First-principles data

We ran DFT (r2SCAN) on the cobalt nickel boride Co₁₃Ni₁₀B₆ in No. 225 and found that its volume is 9.6 Å³/atom. We ran DFT (r2SCAN) on Cs5Ag5ZnAs4 in P2/m and found that its volume is 35.8 Å³/atom. We ran DFT (r2SCAN) on MgTiNb2 in P4/nmm (no spin) and found that its volume is 18.6 Å³/atom. We ran DFT (r2SCAN) on the strontium ruthenium oxide SrRu₂O₆ in No. 62 and found that its volume is 12.3 Å³/atom. We ran r2SCAN+rVV10 on SiO₂ in No. 152 and found that its volume is 12.3 Å³/atom. In the lab, it shows a volume of 12.58 Å³/atom (diffraction). When the copper cobalt indium selenide CuCoIn₂Se₅ in No. 1 is calculated with r2SCAN+rVV10, the volume is 23.2 Å³/atom. We ran r2SCAN+rVV10 on the aluminum rhodium selenide Al₂RhSe₅ in No. 63 and found that its volume is 24.5 Å³/atom. When In5BiSe in P-3m1 is calculated with r2SCAN+rVV10, the volume is 29.2 Å³/atom. We ran r2SCAN+U on LaNiInRuO₆ in No. 129 and found that its volume is 12.0 Å³/atom. We ran r2SCAN+U on Rh2O3(II)-type Fe₂O₃ and found that its volume is 9.9 Å³/atom. In the lab, Fe2O3 (R-3c) shows a volume of 10.09 Å³/atom (diffraction). We ran DFT (r2SCAN) on Ca3RuO5 in Cc and found that its volume is 13.2 Å³/atom. We ran r2SCAN+rVV10 on the barium strontium beryllium oxide Ba₂Sr₂BeO₅ in No. 19 and found that its volume is 17.1 Å³/atom. We ran r2SCAN+rVV10 on Mg₂(SO₄)S in No. 122 and found that its volume is 16.2 Å³/atom. When CuTi₂SbO₆ in No. 14 is calculated with r2SCAN+rVV10, the volume is 11.2 Å³/atom. When AuSbO in No. 74 is calculated with r2SCAN+rVV10, the volume is 21.4 Å³/atom. We ran DFT (r2SCAN) on TiTa2Mn in F-43m and found that its volume is 16.5 Å³/atom. When MgMn2Rh2P4 in P21/m is calculated with r2SCAN+rVV10, the volume is 14.6 Å³/atom. We ran HSE06+D3 on the lanthanum niobium fluoride LaNbF₇ in No. 14 and found that its volume is 13.1 Å³/atom. We ran DFT (r2SCAN) on MnAl₂ intermetallic in No. 139 and found that its volume is 14.1 Å³/atom. We ran DFT (r2SCAN) on GeN in No. 58 and found that its volume is 14.7 Å³/atom. When the lead copper platinum oxide PbCu₂PtO₄ in No. 107 is calculated with r2SCAN+U, the volume is 17.7 Å³/atom. We ran DFT (r2SCAN) on ThMnAl intermetallic in No. 74 and found that its volume is 20.9 Å³/atom. We ran DFT (r2SCAN) on the scandium ruthenium molybdenum oxide ScRuMoO₆ in No. 59 and found that its volume is 11.2 Å³/atom. When Mo3Ni2Si3 in Cmcm is calculated with DFT (r2SCAN), the volume is 13.0 Å³/atom. When YTi3N5 in P63/mmc is calculated with DFT (r2SCAN), the volume is 11.4 Å³/atom. When the cobalt titanium molybdenum sulfide CoTiMoS₆ in No. 6 is calculated with r2SCAN+rVV10, the volume is 17.1 Å³/atom. When ZnMn4O5 in I4/m is calculated with r2SCAN+U, the volume is 10.7 Å³/atom. When Sc₂Si₅Sb₃ in No. 11 is calculated with r2SCAN+rVV10, the volume is 23.6 Å³/atom. When the manganese molybdenum nitride Mn₃MoN₄ in No. 121 is calculated with DFT (r2SCAN), the volume is 12.3 Å³/atom. When CaNiC in P21/m (no spin) is calculated with DFT (r2SCAN), the volume is 14.8 Å³/atom. When SrAcFeReO₆ in No. 123 is calculated with r2SCAN+U, the volume is 12.7 Å³/atom. We ran DFT (r2SCAN) on the zinc vanadium oxide Zn₂V₂O₇ in No. 2 and found that its volume is 12.0 Å³/atom. In experiments on Zn2V2O7 (C2/m), the volume is 12.71 Å³/atom (diffraction).